First-principles data

crystal, symmetry, system, theory, remark, result, measured
ZnIn4As4S, R3m, -, PET-OMat-S (machine-learned potential), -, frequency of the lowest Γ-point optical mode (negative values denote imaginary frequencies) 31.07 1/cm, -
TiMoTaSe6, P3m1, -, vdW-DF3-opt2, -, D(E) averaged from about 0.2 eV below to about 0.2 eV above EF 0.469 states/eV per atom, -
Na2SbO3F, I4mm, -, GGA-PBEsol, -, reciprocal of the direction-averaged inverse hole effective mass 1.321 m_0; G_VRH 43.53 GPa; VRH-averaged elastic modulus E 112.3 GPa; c11 199.5 GPa; c12 48.40 GPa, -
CaCdAg4S4, C2/m, -, GGA-PBEsol, -, average volume per atom 19.5 A^3/atom, -
LiZrRuBi, F-43m, -, SevenNet-0+D3(BJ) (machine-learned potential), without LO-TO splitting, highest Γ-point phonon frequency 303 1/cm, -
Zn2CdS2Se, Cmc21, -, SG4, doubtful: it includes the strain energy of another functional's geometry, formation energy per atom -0.65 eV per atom, -
MgZnHgO3, P2/m, +2% uniaxial strain parallel to [001], r²SCAN, -, εs 13.9, -
Li2AuGa, F-43m, -, r²SCAN, -, average volume per atom 14.7 A^3/atom, volume = 14.81 Å³/atom (diffraction)
ZnAlAsS, R3m, "biaxial ε∥ = +2%, (10-10) plane", r²SCAN, -, elastic strain energy 7.649 meV/atom; avg. in-plane stress (+ = tension) 2.823 GPa, -
beta-La, -, -, LDA, -, D(E) averaged from about 0.4 eV below to about 0.4 eV above EF 1.600 states/eV per atom, -
anti-CdI2-type Ti2O, P-3m1, +1.5% shear strain between [11-20] and [1-100], HSE12s, -, D(E) averaged from about 0.2 eV below to about 0.2 eV above EF 0.255 states/eV per atom; avg. Fermi velocity vF 5.271 10⁵ m/s; elastic strain energy 1.112 meV/atom; shear stress σs 2.117 GPa, -
orthorhombic InVO4, -, "under uniaxial strain of +1.6% in the [100] direction, other dimensions fixed", GGA-PBEsol, without LO-TO splitting, highest Γ-point phonon frequency 927 1/cm, unstrained InVO4 (Cmcm): highest zone-centre phonon = 918 cm⁻¹ (Raman)
Rb3PSe4, I-43m, constrained to the Rb3SbSe4 lattice, r²SCAN, -, computed lowest direct bandgap 2.314 eV, -
ScLa2, C2/c, -, GGA-PBEsol, -, D(E) averaged from about 0.2 eV below to about 0.2 eV above EF 1.823 states/eV per atom; ħω_p (directional average) 3.322 eV; ρ × λ (directional average) 12.25 10⁻¹⁶ Ω m², -
Ti3WN2, Imma, -, r2SCAN+SOC, -, D(E) averaged from about 0.4 eV below to about 0.4 eV above EF 0.599 states/eV per atom, -
GaAlAsSb, Pmm2, -, r²SCAN, -, largest Ga–ligand distance in the first coordination shell 2.620 Å, -